Computed values

| crystal | symmetry | system | functional | shear sound speed (polycrystalline) [km s⁻¹] | elastic-constant Debye temperature T$_{D}$ [K] | measured |
|---|---|---|---|---|---|---|
| Al$_{2}$GaInO$_{6}$ | R32, no. 155 | R32 ordering, 100% unlike pairs | SevenNet-0 (machine-learned potential) | 3.704 | 570.4 | - |
| tungsten trioxide | Pm-3m, no. 221 | - | AM05 | 4.337 | 598.5 | WO3 (phase not stated): Debye temperature 380 K (1 to 55 K, calorimetric, heat capacity) |
| O$_{4}$SiSn | Pnc2, no. 30 | - | DFT (PBE) | 2.727 | 417.4 | - |
| GeSn | P-3m1, no. 164 | - | WC | 2.018 | 217.5 | - |
| tungsten diselenide | Pa-3, no. 205 | - | rev-vdW-DF2 | 2.353 | 289.2 | WSe2 (P63/mmc): Debye temperature 235 K (polycrystal, calorimetric, relaxation calorimetry) |
| BGaN$_{2}$ | P3m1, no. 156 | - | DFT (PBEsol) | 5.125 | 829.7 | - |
| gamma-titanium aluminide | - | - | DFT (PBEsol) | 4.246 | 559.9 | - |
| N$_{3}$Sc$_{2}$Y | P2$_{1}$/m, no. 11 | - | PET-OMAD-S (machine-learned potential) | 5.305 | 757.4 | - |
| Ga$_{2}$InN$_{3}$ | Imm2, no. 44 | - | DFT (PBE) | 3.602 | 506.7 | - |
| ST12 carbon | - | - | Tersoff (force field) | 8.489 | 1548 | C (diamond, 3-layer polytype, Fd-3m): Debye temperature 1860 K (calorimetric, fitted where Cm = half of 3R); C (diamond, Fd-3m): transverse speed of sound 12300 m/s |
| indium nitride | F-43m, no. 216 | - | PBE+D3(BJ) | 2.746 | 363.7 | InN (P63mc): Debye temperature 660 K (298 K) |
| Ba$_{2}$O$_{6}$ScTa | P4/mmm, no. 123 | P4/mmm ordering, 67% unlike pairs | MACE-MPA-0+D3(BJ) (machine-learned potential) | 3.718 | 507.2 | - |
| InN$_{2}$Sc | Imma, no. 74 | - | DFT (PBEsol) | 4.197 | 608.1 | - |
| rock-salt aluminum nitride | - | - | PW91 | 7.304 | 1176 | AlN (P63mc): Debye temperature 1150 K (298 K); AlN (wurtzite, P63mc): transverse speed of sound 6333 m/s |
| Al$_{2}$SSe | Pmn2$_{1}$, no. 31 | - | DFT (PBE) | 2.572 | 290.2 | - |
| Ag2InGaTe4 | Aem2 | - | PET-OMat-S (machine-learned potential) | 1.502 | 155.6 | - |